{"compound": "AuInNi2", "space_group": "P6mm, #183", "method": "PET-OMat-S (machine-learned potential)", "lowest zone-center optical phonon frequency (negative if imaginary) [1/cm]": 31.46}
{"compound": "Ge2Ni3SiTi3 (10-10)", "space_group": "P-62m, #189", "system": "slab thickness = 10.7 Å", "method": "BEEF-vdW", "remark": "doubtful: it includes the strain energy of another functional's geometry", "surface energy σ [J m-2]": 2.2}
{"compound": "MoNbW3 (010)", "space_group": "Fmm2, #42", "system": "slab thickness = 9.0 Å", "method": "rev-vdW-DF2", "remark": "doubtful: it includes the strain energy of another functional's geometry", "surface energy σ [J m-2]": 3.4}
{"compound": "BaIr2Sn2", "space_group": "P4/nmm, #129", "method": "r²SCAN", "density of electronic states g(E) within roughly 0.2 eV on either side of the Fermi level [states/eV per atom]": 0.550}
{"compound": "AuLa2Pt3Si4", "space_group": "P-4m2, #115", "system": "neutral Pt_Si (site 1 of 3), 30-atom supercell, referenced to the pure elements", "method": "HSE06", "remark": "doubtful: it includes the strain energy of another functional's geometry", "defect formation enthalpy ΔH_f [eV]": 1.3}
{"compound": "Ag4Al5 (100)", "space_group": "I4/mmm, #139", "system": "slab thickness = 17.1 Å", "method": "PBEsol", "calculated E_g [eV]": 0.0}
{"compound": "BaIrRhSn2 (100)", "space_group": "I-4m2, #119", "system": "slab thickness = 6.7 Å", "method": "HSE06", "calculated E_g [eV]": 0.0}
{"compound": "Ga2PdPtZr2 (11-20)", "space_group": "P-6m2, #187", "system": "slab thickness = 8.9 Å", "method": "r²SCAN+SOC", "density of electronic states g(E) within roughly 0.2 eV on either side of the Fermi level [states/eV per atom]": 0.765}
{"compound": "In3SbSe2", "space_group": "I4/mmm, #139", "system": "neutral In_Se, 30-site supercell", "method": "r²SCAN+SOC", "density of electronic states g(E) within roughly 0.4 eV on either side of the Fermi level [states/eV per atom]": 0.272}
{"compound": "Cl4CsCu2Tl (010)", "space_group": "I222, #23", "system": "slab thickness = 4.0 Å", "method": "r²SCAN+SOC", "remark": "doubtful: it includes the strain energy of another functional's geometry", "surface energy σ [J m-2]": 0.1}
{"compound": "Ag2Al", "space_group": "P4/nmm", "system": "(100) surface, 4.3 Å film", "method": "r²SCAN+SOC", "surface energy σ [J m-2]": 1.1}
{"compound": "Ba2CaReO6", "space_group": "I4/m", "method": "rMS-RPBEl", "density of electronic states g(E) within roughly 0.4 eV on either side of the Fermi level [states/eV per atom]": 0.463}
{"compound": "Ti2V2C3N", "space_group": "R-3m", "method": "r²SCAN", "density of electronic states g(E) within roughly 0.4 eV on either side of the Fermi level [states/eV per atom]": 0.432}
{"compound": "8H-CdI2", "space_group": "P3m1, #156", "system": "Se_I (site 2 of 8), 1/24 substitution", "observed": "undoped CdI2 (phase not stated): band gap 3.1 eV (bulk)", "method": "DD-RSH-CAM", "calculated largest energy gap near the Fermi level [eV]": 1.968, "calculated highest occupied to lowest unoccupied eigenvalue gap [eV]": 1.737, "net spin magnetic moment per cell [μ_B]": 1, "highest spin magnetic moment among all atomic sites [μ_B]": 0.613}
{"compound": "Ag2CuMg", "system": "(110)-cut slab, around 11 Å in thickness", "method": "HSE06", "calculated E_g [eV]": 0.0}
{"compound": "CuPd3Se6", "space_group": "R3, #146", "system": "S_Se (site 1 of 2), 1/24 substitution", "method": "r²SCAN", "energy of substitution [eV]": 0.0}
{"compound": "N3NbTiZr (010)", "space_group": "C2/c, #15", "system": "slab thickness = 14.0 Å", "method": "PBEsol", "surface energy σ [J m-2]": 2.6}
{"compound": "AsLa2Pd4Sb3", "space_group": "P-4m2, #115", "system": "neutral V_La, 30-atom supercell, referenced to the pure elements", "method": "PBEsol", "defect formation enthalpy ΔH_f [eV]": 4.3}
{"compound": "Ga2Te5", "space_group": "I4/m, #87", "system": "Sn_Te (4-fold site), 1/20 substitution", "observed": "Ga2Te5 (I4/m): smallest direct gap 1.36 eV (film, optical absorption corrected for scattering)", "method": "HSE06", "calculated largest energy gap near the Fermi level [eV]": 1.437, "calculated highest occupied to lowest unoccupied eigenvalue gap [eV]": 1.437}
{"compound": "Bi2Pt3Se2", "space_group": "I2_13, #199", "system": "Sn_Pt, 1/12 substitution", "method": "r²SCAN", "density of electronic states g(E) within roughly 0.4 eV on either side of the Fermi level [states/eV per atom]": 0.294}
{"compound": "PtRh2", "space_group": "P-3m1, #164", "method": "r²SCAN", "a-axis length [angstrom]": 2.723, "c lattice constant [angstrom]": 6.663}
{"compound": "MnNiSTe", "space_group": "R3m, #160", "method": "LDA", "remark": "doubtful: it includes the strain energy of another functional's geometry", "ΔH_f [eV/atom]": -0.2}
{"compound": "Sc2BiS", "space_group": "C2/m", "method": "HISS+SOC", "cell volume per atom [Å^3/atom]": 22}
{"compound": "Cl4LuO4Yb3", "space_group": "Pm, #6", "method": "B3LYP", "remark": "doubtful: it includes the strain energy of another functional's geometry", "alloy formation enthalpy from the R-3m parent compounds YbOCl and LuOCl [meV per atom]": -0.003}
{"compound": "BaMnP", "space_group": "P4/nmm", "system": "(100) surface, 7.5 Å film", "method": "PBEsol", "mean NN distance [angstrom]": 2.527, "extent of the slab's atomic coordinates along the surface normal [angstrom]": 5.789, "minimum atomic pair distance r_min [angstrom]": 2.211}
{"compound": "Hg2Se5Zn3", "space_group": "Cm, #8", "method": "GW (G0W0 from HSE06)", "calculated largest energy gap near the Fermi level [eV]": 1.120, "calculated highest occupied to lowest unoccupied eigenvalue gap [eV]": 1.120}
{"compound": "CuNiRhZn (110)", "space_group": "F-43m, #216", "system": "slab thickness = 10.2 Å", "method": "r²SCAN", "remark": "doubtful: the cells may be in different spin or electronic states, so their differences needn't come from the stated change", "density of electronic states g(E) within roughly 0.2 eV on either side of the Fermi level [states/eV per atom]": 1.216}
{"compound": "LaCoSb2", "space_group": "P4/nmm", "system": "(101) surface, 8.0 Å film", "method": "HSE03", "remark": "doubtful", "work function Φ [eV]": 4.2}
{"compound": "RhSbSe4", "space_group": "C2/m, #12", "system": "2D sheet, 2-layer", "method": "N12", "ionization energy [eV]": 5.2}
{"compound": "CaPt2 (10-10)", "space_group": "P6_3/mmc, #194", "system": "slab thickness = 9.3 Å", "method": "r²SCAN+SOC", "density of electronic states g(E) within roughly 0.2 eV on either side of the Fermi level [states/eV per atom]": 0.723}
{"compound": "BaBr2", "space_group": "P31m, #157", "system": "neutral V_Br (11-fold site), 27-atom host supercell, Br-rich regime", "method": "PBEsol", "defect formation enthalpy ΔH_f [eV]": 4.0}
{"compound": "ScSe2", "space_group": "P-1", "system": "sheet, 2 layers", "method": "HSE06+D3", "cleaving energy [J m-2]": 0.3}